DFT results

We ran DFT-r2SCAN on VMnCo<sub>4</sub>Ga<sub>2</sub> (No. 166) (remark: metallic, and in good metals electrons carry most of the heat) and found that its B/G is 1.85, its speed of sound (longitudinal) is 6.18 km s⁻¹, its shear sound velocity is 3.46 km s⁻¹, its mean sound velocity v<sub>m</sub> is 3.85 km s⁻¹, its Θ<sub>D</sub> is 505 K and its glass limit of κ<sub>lat</sub> is 1.4 W/(m·K).
When Mn5ZnGa4 (P4/mmm) is calculated with DFT-r2SCAN (remark: metallic, and in good metals electrons carry most of the heat), the B/G is 1.59, the speed of sound (longitudinal) is 4.81 km s⁻¹, the shear sound velocity is 2.82 km s⁻¹, the mean sound velocity v<sub>m</sub> is 3.12 km s⁻¹, the Θ<sub>D</sub> is 385 K and the glass limit of κ<sub>lat</sub> is 1.0 W/(m·K).
When zinc tin antimonide (No. 115) is calculated with r²SCAN+rVV10, the B/G is 1.87, the speed of sound (longitudinal) is 3.89 km s⁻¹, the shear sound velocity is 2.17 km s⁻¹, the mean sound velocity v<sub>m</sub> is 2.42 km s⁻¹, the Θ<sub>D</sub> is 229 K and the glass limit of κ<sub>lat</sub> is 0.46 W/(m·K). As measured, ZnSnSb2 (I-42d) has a longitudinal speed of sound of 4.03 km/s (corrected for porosity, at room temperature, by ultrasonic pulse echo, on a sintered polycrystal of 85% density), a transverse speed of sound of 2.302 km/s (polycrystal, 295 K, ultrasonic pulse echo), a mean speed of sound of 2.558 km/s (polycrystal, 295 K, Debye average of pulse-echo speeds extrapolated to zero porosity) and a Debye temperature of 243 K (polycrystal, from elastic constants, from pulse-echo speeds of sound extrapolated to zero porosity).
When BaSn<sub>2</sub>S<sub>5</sub> (No. 56) is calculated with r²SCAN+rVV10, the B/G is 1.89, the speed of sound (longitudinal) is 3.92 km s⁻¹, the shear sound velocity is 2.18 km s⁻¹, the mean sound velocity v<sub>m</sub> is 2.43 km s⁻¹, the Θ<sub>D</sub> is 247 K and the glass limit of κ<sub>lat</sub> is 0.54 W/(m·K).
When CuFe2V3O12 (P-1) is calculated with r²SCAN+U, the B/G is 2.31, the speed of sound (longitudinal) is 5.75 km s⁻¹, the shear sound velocity is 3.01 km s⁻¹, the mean sound velocity v<sub>m</sub> is 3.37 km s⁻¹, the Θ<sub>D</sub> is 427 K and the glass limit of κ<sub>lat</sub> is 1.2 W/(m·K).
When Fe<sub>4</sub>RhIr<sub>3</sub> (No. 47) is calculated with DFT-r2SCAN (remark: metallic, and in good metals electrons carry most of the heat), the B/G is 2.61, the speed of sound (longitudinal) is 5.15 km s⁻¹, the shear sound velocity is 2.59 km s⁻¹, the mean sound velocity v<sub>m</sub> is 2.91 km s⁻¹, the Θ<sub>D</sub> is 365 K and the glass limit of κ<sub>lat</sub> is 1.0 W/(m·K).
When Ba<sub>2</sub>Au<sub>7</sub>Ge (No. 115) is calculated with DFT-r2SCAN (remark: metallic, and in good metals electrons carry most of the heat), the B/G is 7.52, the speed of sound (longitudinal) is 2.73 km s⁻¹, the shear sound velocity is 0.92 km s⁻¹, the mean sound velocity v<sub>m</sub> is 1.04 km s⁻¹, the Θ<sub>D</sub> is 107 K and the glass limit of κ<sub>lat</sub> is 0.30 W/(m·K).
When IrZnIn2 (P63/mmc) is calculated with DFT-r2SCAN (remark: metallic, and in good metals electrons carry most of the heat), the B/G is 2.74, the speed of sound (longitudinal) is 4.18 km s⁻¹, the shear sound velocity is 2.07 km s⁻¹, the mean sound velocity v<sub>m</sub> is 2.33 km s⁻¹, the Θ<sub>D</sub> is 262 K and the glass limit of κ<sub>lat</sub> is 0.67 W/(m·K).
When Sr<sub>3</sub>Au<sub>9</sub>In<sub>2</sub> (No. 71) is calculated with DFT-r2SCAN (remark: metallic, and in good metals electrons carry most of the heat), the B/G is 5.13, the speed of sound (longitudinal) is 2.90 km s⁻¹, the shear sound velocity is 1.14 km s⁻¹, the mean sound velocity v<sub>m</sub> is 1.29 km s⁻¹, the Θ<sub>D</sub> is 136 K and the glass limit of κ<sub>lat</sub> is 0.36 W/(m·K).
When Mg<sub>2</sub>TiIr<sub>5</sub>B<sub>2</sub> (No. 127) is calculated with DFT-r2SCAN (remark: metallic, and in good metals electrons carry most of the heat), the B/G is 2.00, the speed of sound (longitudinal) is 5.40 km s⁻¹, the shear sound velocity is 2.96 km s⁻¹, the mean sound velocity v<sub>m</sub> is 3.30 km s⁻¹, the Θ<sub>D</sub> is 416 K and the glass limit of κ<sub>lat</sub> is 1.1 W/(m·K).
When SrPdBi (No. 62) is calculated with r²SCAN+rVV10 (remark: metallic, and in good metals electrons carry most of the heat), the B/G is 2.14, the speed of sound (longitudinal) is 3.43 km s⁻¹, the shear sound velocity is 1.84 km s⁻¹, the mean sound velocity v<sub>m</sub> is 2.06 km s⁻¹, the Θ<sub>D</sub> is 207 K and the glass limit of κ<sub>lat</sub> is 0.45 W/(m·K).
We ran DFT-r2SCAN on Sc<sub>2</sub>TiMnSi<sub>2</sub> (No. 115) (remark: metallic, and in good metals electrons carry most of the heat) and found that its B/G is 1.58, its speed of sound (longitudinal) is 6.78 km s⁻¹, its shear sound velocity is 3.98 km s⁻¹, its mean sound velocity v<sub>m</sub> is 4.41 km s⁻¹, its Θ<sub>D</sub> is 507 K and its glass limit of κ<sub>lat</sub> is 1.2 W/(m·K).
When MnRhPt<sub>2</sub> (No. 123) is calculated with DFT-r2SCAN (remark: metallic, and in good metals electrons carry most of the heat), the B/G is 2.07, the speed of sound (longitudinal) is 4.85 km s⁻¹, the shear sound velocity is 2.63 km s⁻¹, the mean sound velocity v<sub>m</sub> is 2.94 km s⁻¹, the Θ<sub>D</sub> is 358 K and the glass limit of κ<sub>lat</sub> is 0.94 W/(m·K).
When Ti5Fe6Al (Immm) is calculated with DFT-r2SCAN (remark: metallic, and in good metals electrons carry most of the heat), the B/G is 1.76, the speed of sound (longitudinal) is 7.37 km s⁻¹, the shear sound velocity is 4.19 km s⁻¹, the mean sound velocity v<sub>m</sub> is 4.66 km s⁻¹, the Θ<sub>D</sub> is 598 K and the glass limit of κ<sub>lat</sub> is 1.6 W/(m·K).
We ran DFT-r2SCAN on Ca2NF (I41/amd) and found that its B/G is 1.39, its speed of sound (longitudinal) is 6.90 km s⁻¹, its shear sound velocity is 4.18 km s⁻¹, its mean sound velocity v<sub>m</sub> is 4.62 km s⁻¹, its Θ<sub>D</sub> is 554 K and its glass limit of κ<sub>lat</sub> is 1.4 W/(m·K).
When VAgSb (No. 129) is calculated with DFT-r2SCAN (remark: metallic, and in good metals electrons carry most of the heat), the B/G is 2.92, the speed of sound (longitudinal) is 3.76 km s⁻¹, the shear sound velocity is 1.82 km s⁻¹, the mean sound velocity v<sub>m</sub> is 2.05 km s⁻¹, the Θ<sub>D</sub> is 223 K and the glass limit of κ<sub>lat</sub> is 0.55 W/(m·K).
When Sr<sub>6</sub>Mg<sub>2</sub>N (No. 225) is calculated with DFT-r2SCAN (remark: metallic, and in good metals electrons carry most of the heat), the B/G is 1.95, the speed of sound (longitudinal) is 3.52 km s⁻¹, the shear sound velocity is 1.94 km s⁻¹, the mean sound velocity v<sub>m</sub> is 2.17 km s⁻¹, the Θ<sub>D</sub> is 193 K and the glass limit of κ<sub>lat</sub> is 0.37 W/(m·K).
We ran DFT-r2SCAN on Ti<sub>6</sub>C<sub>2</sub>O<sub>3</sub>N (No. 12) (remark: metallic, and in good metals electrons carry most of the heat) and found that its B/G is 1.68, its speed of sound (longitudinal) is 9.13 km s⁻¹, its shear sound velocity is 5.26 km s⁻¹, its mean sound velocity v<sub>m</sub> is 5.84 km s⁻¹, its Θ<sub>D</sub> is 810 K and its glass limit of κ<sub>lat</sub> is 2.4 W/(m·K).
We ran DFT-r2SCAN on K<sub>2</sub>Ag<sub>4</sub>Se<sub>3</sub> (No. 12) and found that its B/G is 2.56, its speed of sound (longitudinal) is 3.01 km s⁻¹, its shear sound velocity is 1.53 km s⁻¹, its mean sound velocity v<sub>m</sub> is 1.71 km s⁻¹, its Θ<sub>D</sub> is 174 K and its glass limit of κ<sub>lat</sub> is 0.39 W/(m·K).
When WCoPt (Imm2) is calculated with DFT-r2SCAN (remark: metallic, and in good metals electrons carry most of the heat), the B/G is 2.20, the speed of sound (longitudinal) is 5.02 km s⁻¹, the shear sound velocity is 2.67 km s⁻¹, the mean sound velocity v<sub>m</sub> is 2.98 km s⁻¹, the Θ<sub>D</sub> is 370 K and the glass limit of κ<sub>lat</sub> is 1.0 W/(m·K).
When Fe<sub>2</sub>O(BO<sub>3</sub>) warwickite (No. 14) is calculated with r²SCAN+U, the B/G is 2.70, the speed of sound (longitudinal) is 7.23 km s⁻¹, the shear sound velocity is 3.60 km s⁻¹, the mean sound velocity v<sub>m</sub> is 4.04 km s⁻¹, the Θ<sub>D</sub> is 558 K and the glass limit of κ<sub>lat</sub> is 1.7 W/(m·K).
We ran r²SCAN+rVV10 on C<sub>8</sub>H<sub>12</sub>Cu<sub>2</sub>O<sub>8</sub>P<sub>2</sub> (No. 14) and found that its B/G is 2.13, its speed of sound (longitudinal) is 4.65 km s⁻¹, its shear sound velocity is 2.50 km s⁻¹, its mean sound velocity v<sub>m</sub> is 2.79 km s⁻¹, its Θ<sub>D</sub> is 397 K and its glass limit of κ<sub>lat</sub> is 1.2 W/(m·K).
We ran r²SCAN+rVV10 on C<sub>6</sub>H<sub>8</sub>CaN<sub>2</sub>O<sub>8</sub>S<sub>2</sub> (No. 2) and found that its B/G is 2.37, its speed of sound (longitudinal) is 4.78 km s⁻¹, its shear sound velocity is 2.48 km s⁻¹, its mean sound velocity v<sub>m</sub> is 2.78 km s⁻¹, its Θ<sub>D</sub> is 377 K and its glass limit of κ<sub>lat</sub> is 1.1 W/(m·K).
We ran DFT-r2SCAN on BaSr7 (Fm-3m) (remark: metallic, and in good metals electrons carry most of the heat) and found that its B/G is 1.75, its speed of sound (longitudinal) is 2.76 km s⁻¹, its shear sound velocity is 1.57 km s⁻¹, its mean sound velocity v<sub>m</sub> is 1.74 km s⁻¹, its Θ<sub>D</sub> is 134 K and its glass limit of κ<sub>lat</sub> is 0.22 W/(m·K).